Calculated properties

| formula | symmetry | case | measured | theory | remark | result |
|---|---|---|---|---|---|---|
| Ta₂WS₅Se | Cm | phosphorus atom occupying a sulfur lattice site (site 3 of 3), 1 in 20 | - | r2SCAN+D3(BJ) | - | lattice constant a 5.715 Å; lattice constant b 9.883 Å; lattice constant c 6.421 Å; mean distance from the doped site to its 3 nearest neighbours 2.447 Å; change in volume per atom 0.027 % |
| Pb₃Zn₂S₅ | Cm | bromine atom occupying a sulfur lattice site (site 3 of 5), 1 in 15 | - | GGA-PBEsol | - | lattice constant a 6.859 Å; lattice constant b 3.911 Å; lattice constant c 18.10 Å; mean distance from the doped site to its 3 nearest neighbours 3.040 Å; change in volume per atom 1.101 % |
| A15 Mo3Ge | Pm-3n | - | a = 4.93 Å (cubic) | r²SCAN | - | lattice constant a 4.940 Å |
| SnTi₃O₇ | P2₁/m | germanium atom occupying a tin lattice site, 1 in 4 | - | HSE | - | lattice constant a 6.554 Å; lattice constant b 3.758 Å; lattice constant c 10.74 Å; mean distance from the doped site to its 5 nearest neighbours 2.335 Å; change in volume per atom -0.222 % |
| ZrSn₂PtS₈ | C2/m | gallium atom occupying a tin lattice site, 1 in 4 | - | r²SCAN | - | lattice constant a 12.38 Å; lattice constant b 7.367 Å; lattice constant c 7.009 Å; mean distance from the doped site to its 6 nearest neighbours 2.480 Å; change in volume per atom -2.158 % |
| ordered ScSe₀.₂₅S₀.₇₅ | Cmmm | bromine atom occupying a sulfur lattice site (site 1 of 2), 1 in 12 | - | r²SCAN | - | lattice constant a 7.472 Å; lattice constant b 10.60 Å; lattice constant c 3.759 Å; mean distance from the doped site to its 6 nearest neighbours 2.725 Å; change in volume per atom 1.259 % |
| MnFe₁₅ | Pm3̄m | - | - | r²SCAN | - | lattice constant a 5.702 Å |
| 1T-VS2 | P-3m1 | Sb substituting for S, 1 in 18 | - | rVV10 | - | lattice constant a 3.261 Å; lattice constant c 5.878 Å; mean distance from the doped site to its 3 nearest neighbours 2.862 Å; change in volume per atom 2.195 % |
| Mo₆PtNi | P4/mmm | rhenium atom occupying a molybdenum lattice site (next to 8 Mo and 4 Ni), 1 in 24 | - | r²SCAN | - | lattice constant a 3.910 Å; lattice constant c 7.747 Å; mean distance from the doped site to its 12 nearest neighbours 2.703 Å; change in volume per atom -0.197 % |
| CoAg₃Al₃ | R3m | - | - | GGA-PBEsol | - | lattice constant a 2.844 Å; lattice constant c 45.62 Å |
| layered hexagonal MgMoN₂ | - | cadmium atom occupying a magnesium lattice site, 1 in 8 | - | r²SCAN | - | lattice constant a 2.922 Å; lattice constant c 10.66 Å; mean distance from the doped site to its 6 nearest neighbours 2.259 Å; change in volume per atom 2.234 % |
| Ca2IrPd3Sn4 | P-4m2 | Sc substituting for Ca, 1 in 8 | - | r²SCAN | - | lattice constant a 4.361 Å; lattice constant c 11.38 Å; mean distance from the doped site to its 16 nearest neighbours 3.436 Å; change in volume per atom -0.998 % |
| GdFe₅ | P6/mmm | - | a = 4.92, c = 4.11 Å (diffraction) | GGA-PBEsol | - | lattice constant a 4.912 Å; lattice constant c 3.886 Å |
| LiYbS₂ | R3̄m | tellurium atom occupying a sulfur lattice site, 1 in 14 | - | r²SCAN | - | lattice constant a 3.892 Å; lattice constant c 18.51 Å; mean distance from the doped site to its 6 nearest neighbours 2.961 Å; change in volume per atom 3.015 % |
| MgAg₂TeSe₄ | Imma | lithium atom occupying a magnesium lattice site, 1 in 4 | - | r²SCAN | - | lattice constant a 7.917 Å; lattice constant b 7.973 Å; lattice constant c 11.30 Å; mean distance from the doped site to its 6 nearest neighbours 2.818 Å; change in volume per atom -0.524 % |
| ScPd₅Ag₂ | - | film, in (100) orientation,, about 8 Å thick ({110} on the underlying tetragonal axes) | - | GGA-PBEsol | - | lattice constant a 3.980 Å; lattice constant b 15.61 Å; mean distance to the nearest neighbour 2.719 Å; height between the outermost atoms 6.067 Å |
| ordered In₀.₆Ga₀.₄Te | C2/m | - | - | r²SCAN | - | lattice constant a 7.469 Å; lattice constant b 4.314 Å; lattice constant c 17.80 Å; density 6.562 g/cm³; mean distance to the nearest neighbour 3.031 Å; β of the conventional cell 98.12 ° |
| Y₃AgIn₅ | P31m | - | - | r²SCAN | - | lattice constant a 7.538 Å; lattice constant c 4.513 Å |
| WCu₄ | C2/m | - | - | r²SCAN | doubtful: the cells may differ in a second way, such as a distortion that only some of them made, so their differences needn't come from the stated change | lattice constant a 4.478 Å; lattice constant b 2.702 Å |
| MgIn₈Bi₆ | R3̄ | antimony atom occupying a bismuth lattice site, 1 in 12 | - | r²SCAN | - | lattice constant a 8.610 Å; lattice constant c 22.53 Å; mean distance from the doped site to its 7 nearest neighbours 3.113 Å; change in volume per atom -0.494 % |
| Sc₃C₂Sb | P6₃/mmc | tungsten atom occupying a scandium lattice site (3-fold site), 1 in 18 | - | r²SCAN | - | lattice constant a 3.368 Å; lattice constant c 19.90 Å; mean distance from the doped site to its 3 nearest neighbours 1.988 Å; change in volume per atom -1.940 % |
| Pd₂PtSn₂ | Cmc2₁ | - | - | r²SCAN | - | lattice constant a 4.274 Å; lattice constant b 14.63 Å; lattice constant c 5.740 Å; density 11.95 g/cm³; mean distance to the nearest neighbour 2.704 Å; shortest distance between two atoms 2.681 Å |
| Ti3Ni13 | P-6m2 | Fe substituting for Ni (next to 8 Ni and 4 Ti), 1 in 39 | - | GGA-PBEsol | - | lattice constant a 5.004 Å; lattice constant c 8.169 Å; mean distance from the doped site to its 12 nearest neighbours 2.508 Å; change in volume per atom 0.159 % |
| ordered Mg₀.₂₅Cd₀.₅Hg₀.₂₅Te | P3m1 | - | - | HSE | - | lattice constant a 4.625 Å; lattice constant c 15.11 Å; density 5.697 g/cm³; mean distance to the nearest neighbour 2.827 Å; shortest distance between two atoms 2.807 Å |